Simulation summary

V3Cu [Pm-3n] by PBEsol -> calculated energy band gap 0.00 eV
TiSe [Pm-3m] by LDA -> calculated energy band gap 0.00 eV
Sc2CuAl3 [R-3m] by HSE06 -> calculated energy band gap 0.00 eV
CdHgS2 [R3m], at 3 GPa by HSE06 -> calculated energy band gap 1.09 eV
K2LiOCl [P4/mmm] by HSE12s -> calculated energy band gap 3.85 eV
Mg2CdO3 [Immm] by AM05 -> calculated energy band gap 1.73 eV
ScZr2Al [I4/mmm] by optB88-vdW -> calculated energy band gap 0.00 eV
ZnCdSn2P2As2 [C2], +3% uniaxial strain along [001] by optB88-vdW -> calculated energy band gap 0.00 eV
hcp Ti, +1.5% biaxial strain in the (10-10) plane, other dimensions held by HSE06 -> calculated energy band gap 0.00 eV; vs experimental value: unstrained Ti (P63/mmc): band gap 0 eV (a metal, no gap)
MgSnN2 [I-42d] by B1WC -> calculated energy band gap 2.10 eV; vs experimental value: MgSnN2 (alloy, Fm-3m): band gap 2.3 eV
Cd2ICl5 [C2] by HSE06 -> calculated energy band gap 3.58 eV
CdI2-type HfSe2, +1% uniaxial strain along [0001] by rev-vdW-DF2 (remark: doubtful: two programs disagree under rev-vdW-DF2) -> calculated energy band gap 0.44 eV; vs experimental value: unstrained HfSe2 (CdI2-type layered hexagonal, P-3m1): band gap 1.22 eV (single crystal, 300 K, optical absorption)
V5Mo [P-3m1], +2.4% biaxial strain in the (0001) plane, other dimensions held by HSE06 -> calculated energy band gap 0.00 eV
Na2MoO2S2 [C2/c] by HSE06 -> calculated energy band gap 2.99 eV
iridarsenite (IrAs2) by B1WC -> calculated energy band gap 1.55 eV; vs experimental value: optical gap 1.0 eV (arsenopyrite type, powder, 298 K, approximate value, diffuse reflectance)
Ti2N2O [Cmc2_1] by r2SCAN -> calculated energy band gap 2.44 eV